Computed values

PBEsol gives Mg3ZnSn2O8 (R-3m) (+0.8% uniaxial strain along [0001]) an atomic volume of 11.4 A^3/atom. PBEsol gives AuZnAl (F-43m) an atomic volume of 17.9 A^3/atom. LDA gives rhombohedral LN (#161) an atomic volume of 10.2 A^3/atom. In experiments on it, the volume is 10.62 Å³/atom (300 K, diffraction). PBE predicts that In2 N7 Sc5 (#139) ([001] axis strained uniaxially by +1.5%) has an atomic volume of 12.1 A^3/atom. PET-OMat-S+D3(BJ) (machine-learned potential) predicts that ordered Sn0.75Ge0.25O2 (#12) has an atomic volume of 11.7 A^3/atom. PBEsol gives As1 Cu1 K2 (#63) (at 3 gigapascals) an atomic volume of 24.4 A^3/atom. TPSS gives ordered Hg0.75Zn0.25 (#221) an atomic volume of 21.5 A^3/atom. GFN1-xTB (tight binding) predicts that ordered Ga0.5Al0.5P (#115) ([100] axis strained uniaxially by +1.6%) has an atomic volume of 22.1 A^3/atom.